Computed values

crystal, symmetry, case, functional, V/N [A^3/atom], experiment
ferroelectric orthorhombic ZrO2, -, -, PET-OMAD-S+D3(BJ) (machine-learned potential), 11.0, volume 11.28 Å³/atom (diffraction)
monoclinic Fe2TeSeS2, "Pm, monoclinic", 2 + 2 superlattice, PBEsol, 15.6, -